In experiments on ScN (Fm-3m), the volume is 11.46 Å³/atom (diffraction). We ran optB88-vdW on rock-salt ScN in Fm-3m and found that its average volume per atom is 11.4 Å^3/atom.